Cs2TlVSe4 (space group I-42m) by DFT-r2SCAN -> enthalpy of formation -1.08 eV per atom
TiMnFeCo (space group F-43m) by SevenNet-0 (machine-learned potential) -> enthalpy of formation -0.25 eV per atom
VRuGa (space group I4mm, no. 107) by PET-OMat-S (machine-learned potential) -> enthalpy of formation -0.33 eV per atom
MgSnGe2O7 (space group C2) by DFT (LDA) -> enthalpy of formation -2.10 eV per atom
WMoS2Te2 (space group Pm, no. 6) by r2SCAN+D3(BJ) -> enthalpy of formation -0.55 eV per atom
Hg4N2ICl (space group P6_3/mmc, no. 194) by SOGGA -> enthalpy of formation 0.14 eV per atom
HfTi2Te3 (space group P-62c, no. 190) by PET-OMat-S (machine-learned potential) -> enthalpy of formation -0.63 eV per atom
Hf2Zr3BN4 (space group C2/m) by SCAN+rVV10 (remark: doubtful: it includes the strain energy of another functional's geometry) -> enthalpy of formation -1.81 eV per atom
Ba3AlN3 (space group P6_3/m, no. 176) by DFT-HSE06 (remark: doubtful: it includes the strain energy of another functional's geometry) -> enthalpy of formation -0.74 eV per atom
Y2AgSn (space group P4/mmm, no. 123) by DFT-r2SCAN -> enthalpy of formation -0.57 eV per atom
CdHg3SeS3 (space group R3m) by DFT-r2SCAN (remark: doubtful) -> enthalpy of formation -0.34 eV per atom
FeRh4ZnIn2 (space group P4/mmm) by DFT (LDA) (remark: doubtful: it includes the strain energy of another functional's geometry) -> enthalpy of formation -0.28 eV per atom
Mg6In8Ga (space group R-3) by OFR2 (remark: doubtful: it includes the strain energy of another functional's geometry) -> enthalpy of formation -0.02 eV per atom
W2AlInO8 (space group Cm, no. 8) by SOGGA -> enthalpy of formation -2.17 eV per atom
beta-Ta2N by DFT-r2SCAN -> enthalpy of formation -1.03 eV per atom; vs lab value: formation enthalpy = -270.7 kJ/mol (298.15 K, combustion bomb calorimetry)
CaP (space group P-62m, no. 189) by PET-OMat-S (machine-learned potential) -> enthalpy of formation -1.11 eV per atom
TaTiNb22 (space group C2/m, no. 12) by PET-OMat-S (machine-learned potential) -> enthalpy of formation 0.00 eV per atom
Zr5Se2S2 (space group C2/m) by DFT-r2SCAN -> enthalpy of formation -1.38 eV per atom
Ti2MoAl3 (space group Cmmm) by DFT-HSE06 (remark: doubtful: it includes the strain energy of another functional's geometry) -> enthalpy of formation -0.39 eV per atom
WCl3Br (space group Immm) by DFT-r2SCAN (remark: doubtful: it includes the strain energy of another functional's geometry) -> enthalpy of formation -0.95 eV per atom
Ba4Ag2N (space group P2_1/m, no. 11) by DFT-HSE06 (remark: doubtful: it includes the strain energy of another functional's geometry) -> enthalpy of formation -0.28 eV per atom
Hf3Te2 (space group I4/mmm, no. 139), atomically thin sheet, 1-layer-thick film by rVV10 -> enthalpy of formation -0.44 eV per atom
La2SeS3 (space group Imm2, no. 44) by N12 -> enthalpy of formation -1.75 eV per atom
Pt2NiCu3 (space group C2/m, no. 12) by GAM (remark: doubtful: it includes the strain energy of another functional's geometry) -> enthalpy of formation -0.07 eV per atom
Sc3AlSe4Te2 (space group C2, no. 5) by MACE-MPA-0 (machine-learned potential) -> enthalpy of formation -1.30 eV per atom
Co2NiIr2Al5 (space group Cm) by DFT-PBEsol -> enthalpy of formation -0.73 eV per atom
FrRbCu2Te2 (space group Cm, no. 8) by DFT-PBEsol -> enthalpy of formation -0.54 eV per atom
MgGaAlSe2S2 (space group C2, no. 5) by DFT-r2SCAN -> enthalpy of formation -1.14 eV per atom
Zn5Se2Te3 (space group Imm2, no. 44) by optB88-vdW (remark: doubtful: it includes the strain energy of another functional's geometry) -> enthalpy of formation -0.48 eV per atom
BaIrAlO6 (space group P312, no. 149) by DFT-r2SCAN -> enthalpy of formation -1.93 eV per atom
Zn6Se4TeS (space group C222, no. 21) by DFT-PBEsol -> enthalpy of formation -0.63 eV per atom
Ag4Cu (space group Cmcm, no. 63) by DFT (LDA) (remark: doubtful: it includes the strain energy of another functional's geometry) -> enthalpy of formation 0.09 eV per atom